Computed values

crystal	space group	functional	volume [Å³/atom]	observed
Pr(HSeO$_3$)(SeO$_3$)	Pca2$_1$	r2SCAN+rVV10	14	-
NbV3Mo	C2/m	r²SCAN	15	-
C$_{24}$H$_{46}$Cl$_2$P$_2$Pd	P$\bar{1}$	r2SCAN+rVV10	8	-
Ti$_6$RuAs$_2$	P$\bar{6}$2m	r²SCAN	16	-
CsRb$_2$Cu$_2$Cl$_6$	C2/m	r2SCAN+U+rVV10	32	-
LuCu3Al2	Cmmm	r²SCAN	15	-
ZrTiIr	Imma	r²SCAN	18	-
Ga$_2$Se$_2$S	I4$_1$md	r2SCAN+rVV10	27	-
PuAgSn	P6$_3$/mmc	r²SCAN	24	-
TaCo	R$\bar{3}$m	r²SCAN	14	-
CaYGa	Pnma	r²SCAN	27	-
Rb2NaCu2F7	I4/mmm	r²SCAN	15	-
P$_2$Te$_4$O$_{13}$	P2$_1$/c	r2SCAN+rVV10	14	volume = 13.76 Å³/atom (diffraction)
CrFe$_7$	I4/mmm	r²SCAN	12	-
Y$_2$Ni$_3$GaGe$_4$	P$\bar{4}$m2	r²SCAN	16	-
Sr$_{12}$As$_6$N	R$\bar{3}$	r2SCAN+rVV10	34	-
C$_{24}$H$_{12}$B$_2$N$_4$S$_4$	P$\bar{1}$	r2SCAN+rVV10	12	volume = 12.53 Å³/atom (173 K, diffraction)
ZrRhIn$_2$	I4/mmm	r²SCAN	20	-
VPd$_6$Au$_5$	Immm	r²SCAN	16	-
PrNiC$_2$	Amm2	r²SCAN	14	-
C$_{32}$H$_{28}$CuN$_4$O$_8$	P$\bar{1}$	r2SCAN+rVV10	9	-
Y$_2$CuSiI$_2$	P3m1	r2SCAN+rVV10	27	-
Ba$_2$AgAu$_3$Ge$_4$	P$\bar{4}$m2	r²SCAN	23	-
Ba$_5$ZnAl$_5$	P$\bar{6}$m2	r²SCAN	33	-